{"compound": "AlTaN2O", "space_group": "C2/m", "system": "+2.4% biaxial strain in the (001) plane", "method": "DFT (PBEsol)", "a-axis length [Å]": 7.781, "b [Å]": 8.081, "c [Å]": 5.060, "D_calc [g cm⁻³]": 6.854, "average nearest-neighbor distance [Å]": 1.936, "minimum first-shell coordination distance d_min of O [Å]": 1.997}
{"compound": "Ni₂H", "space_group": "R3̄m", "system": "treated as non-magnetic", "method": "DFT (PBE)", "a-axis length [Å]": 2.561, "c [Å]": 12.56, "D_calc [g cm⁻³]": 8.267, "average nearest-neighbor distance [Å]": 1.831}
{"compound": "MgZn2O3", "space_group": "Cm", "method": "DFT (PBE)", "a-axis length [Å]": 11.94, "b [Å]": 3.299, "c [Å]": 7.752, "D_calc [g cm⁻³]": 4.562, "average nearest-neighbor distance [Å]": 1.992, "angle β between the conventional lattice vectors a and c [°]": 104.4}
{"compound": "ordered RuGe₀.₂₅Si₀.₇₅", "space_group": "R3", "method": "DFT (PBEsol)", "a-axis length [Å]": 6.657, "c [Å]": 8.254, "D_calc [g cm⁻³]": 8.824, "average nearest-neighbor distance [Å]": 2.397, "minimum first-shell coordination distance d_min of Ge [Å]": 2.424, "distance from germanium to the furthest atom in its first coordination sphere [Å]": 2.946}
{"compound": "ordered Sn₀.₃Ge₀.₄Si₀.₃", "space_group": "Cm", "system": "(112̄0) plane strained biaxially by +2%", "method": "r2SCAN meta-GGA", "a-axis length [Å]": 7.336, "b [Å]": 4.109, "c [Å]": 17.51, "D_calc [g cm⁻³]": 4.644, "average nearest-neighbor distance [Å]": 2.512, "minimum first-shell coordination distance d_min of Sn [Å]": 2.601}
{"compound": "CuBiSCl2", "space_group": "Cmcm", "method": "DFT (PBE)", "a-axis length [Å]": 4.081, "b [Å]": 13.13, "c [Å]": 8.460, "D_calc [g cm⁻³]": 5.499, "average nearest-neighbor distance [Å]": 2.556, "minimum first-shell coordination distance d_min of Bi [Å]": 2.728, "observed": "a = 3.978, b = 12.763, c = 8.604 Å (orthorhombic Cmcm, precession-assisted 3D electron diffraction, on the paper's own axes)"}
{"compound": "LaMn₃In₆", "space_group": "P2₁/m", "method": "DFT (PBE)", "a-axis length [Å]": 7.826, "b [Å]": 4.513, "c [Å]": 12.73, "angle β between the conventional lattice vectors a and c [°]": 90.70}
{"compound": "PbReS₂Se₂", "space_group": "P3m1", "system": "3 GPa", "method": "rev-vdW-DF2", "a-axis length [Å]": 3.599, "c [Å]": 11.23, "D_calc [g cm⁻³]": 8.117, "average nearest-neighbor distance [Å]": 2.580, "minimum first-shell coordination distance d_min of S [Å]": 2.393, "distance from sulfur to the furthest atom in its first coordination sphere [Å]": 2.657}
{"compound": "PtCu₃Sn₄", "space_group": "P2/m", "method": "DFT (PBEsol)", "a-axis length [Å]": 5.140, "b [Å]": 4.143, "c [Å]": 7.056, "D_calc [g cm⁻³]": 9.511, "average nearest-neighbor distance [Å]": 2.619, "angle β between the conventional lattice vectors a and c [°]": 90.16}
{"compound": "CsNiVF6", "space_group": "Imma", "method": "PBE+U", "a-axis length [Å]": 7.378, "b [Å]": 7.560, "c [Å]": 10.51}
{"compound": "WTiO₄", "space_group": "Cmmm", "system": "under uniaxial strain of -0.5% in the [001] direction", "method": "DFT (PBEsol)", "a-axis length [Å]": 6.640, "b [Å]": 6.870, "c [Å]": 2.826, "D_calc [g cm⁻³]": 7.617, "average nearest-neighbor distance [Å]": 1.971, "minimum first-shell coordination distance d_min of Ti [Å]": 1.963}
{"compound": "BiTaC₂", "space_group": "P3m1", "method": "DFT (PBE)", "a-axis length [Å]": 3.638, "c [Å]": 12.74, "D_calc [g cm⁻³]": 9.416, "average nearest-neighbor distance [Å]": 2.196}
{"compound": "HfSnTe₄", "space_group": "I4̄", "system": "(001) plane strained biaxially by -1.2%", "method": "DFT (PBE)", "a-axis length [Å]": 6.406, "c [Å]": 11.81, "D_calc [g cm⁻³]": 5.533, "average nearest-neighbor distance [Å]": 2.760, "minimum first-shell coordination distance d_min of Te [Å]": 2.750, "distance from tellurium to the furthest atom in its first coordination sphere [Å]": 2.811}
{"compound": "ordered Sn₀.₁Si₀.₄Ge₀.₅", "space_group": "Cm", "system": "under uniaxial strain of -1% in the [001] direction", "method": "r2SCAN meta-GGA", "a-axis length [Å]": 13.23, "b [Å]": 4.004, "c [Å]": 9.693, "D_calc [g cm⁻³]": 4.400, "average nearest-neighbor distance [Å]": 2.408, "minimum first-shell coordination distance d_min of Si [Å]": 2.373}
{"compound": "In₇PAs₃Sb₃", "space_group": "Imm2", "method": "DFT (PBE)", "a-axis length [Å]": 4.496, "b [Å]": 4.496, "c [Å]": 44.32, "D_calc [g cm⁻³]": 5.282, "average nearest-neighbor distance [Å]": 2.720, "minimum first-shell coordination distance d_min of As [Å]": 2.701}
{"compound": "Ba2ZrPbO6", "space_group": "Fm-3m", "system": "at 5 GPa", "method": "DFT (PBE)", "a-axis length [Å]": 8.442, "D_calc [g cm⁻³]": 7.387, "average nearest-neighbor distance [Å]": 2.263, "mean bond length between the Pb site and its 6 nearest neighbours [Å]": 2.147}
{"compound": "Pr₂Fe₃B₄C₂", "space_group": "C2/c", "method": "DFT (PBE)", "a-axis length [Å]": 6.241, "b [Å]": 10.15, "c [Å]": 7.566, "angle β between the conventional lattice vectors a and c [°]": 90.20}
{"compound": "Tl2Ba2CuO6", "space_group": "I4/mmm", "system": "+3% uniaxial strain along [110]", "method": "DFT (PBE)", "a-axis length [Å]": 3.951, "c [Å]": 23.61, "D_calc [g cm⁻³]": 7.602, "average nearest-neighbor distance [Å]": 2.144, "minimum first-shell coordination distance d_min of Cu [Å]": 1.976, "distance from copper to the furthest atom in its first coordination sphere [Å]": 1.976, "observed": "unstrained Tl2Ba2CuO6 (I4/mmm): density = 8.06 g/cm³; unstrained Tl2Ba2CuO6 (tetragonal Tl-2201, I4/mmm): a = 3.86, c = 23.223 Å (single crystal, annealed in Ar, quenched from 813 K, Tc 65 K, single-crystal X-ray diffraction)"}
{"compound": "AgCuAl2", "space_group": "Pmm2", "system": "+1.5% uniaxial strain along [001]", "method": "r2SCAN meta-GGA", "a-axis length [Å]": 2.847, "b [Å]": 4.203, "c [Å]": 4.993, "D_calc [g cm⁻³]": 6.263, "average nearest-neighbor distance [Å]": 2.659, "minimum first-shell coordination distance d_min of Ag [Å]": 2.701}
{"compound": "KCoO₂", "space_group": "Cmme", "system": "(110) plane strained biaxially by -2%", "method": "DFT (PBEsol)", "a-axis length [Å]": 5.198, "b [Å]": 5.358, "c [Å]": 7.730, "D_calc [g cm⁻³]": 4.012, "average nearest-neighbor distance [Å]": 2.016, "minimum first-shell coordination distance d_min of Co [Å]": 1.732, "observed": "unstrained KCoO2 (tetragonal, P4/nmm): density = 3.65 g/cm³ (powder, directly measured, not X-ray density)"}
{"compound": "Sc₂GaAl₃N₆", "space_group": "C2/m", "system": "C2/m atomic arrangement with 57% mixed pairs", "method": "DFT (PBE)", "a-axis length [Å]": 9.503, "b [Å]": 4.329, "c [Å]": 6.033, "D_calc [g cm⁻³]": 4.561, "average nearest-neighbor distance [Å]": 2.101}
{"compound": "ilmenite CdTiO₃", "system": "(0001) plane strained biaxially by -1%", "method": "DFT (PBEsol)", "a-axis length [Å]": 5.189, "c [Å]": 15.00, "D_calc [g cm⁻³]": 5.932, "average nearest-neighbor distance [Å]": 1.944, "minimum first-shell coordination distance d_min of Cd [Å]": 2.211, "distance from cadmium to the furthest atom in its first coordination sphere [Å]": 2.404, "observed": "unstrained CdTiO3 (ilmenite, R-3): a = 5.248, c = 14.906 Å (low-temperature form), density = 5.8 g/cm³"}
{"compound": "SbNbS₄", "space_group": "P6̄m2", "system": "(0001) plane strained biaxially by +1%", "method": "PBE+D3(BJ)", "a-axis length [Å]": 3.453, "c [Å]": 11.90, "D_calc [g cm⁻³]": 4.635, "average nearest-neighbor distance [Å]": 2.570, "minimum first-shell coordination distance d_min of Nb [Å]": 2.504, "distance from niobium to the furthest atom in its first coordination sphere [Å]": 2.504}
{"compound": "InAuAl2P4", "space_group": "Pmm2", "system": "-0.8% uniaxial strain along [010]", "method": "DFT (PBEsol)", "a-axis length [Å]": 3.894, "b [Å]": 7.551, "c [Å]": 5.863, "D_calc [g cm⁻³]": 4.717, "average nearest-neighbor distance [Å]": 2.382, "minimum first-shell coordination distance d_min of P [Å]": 2.350}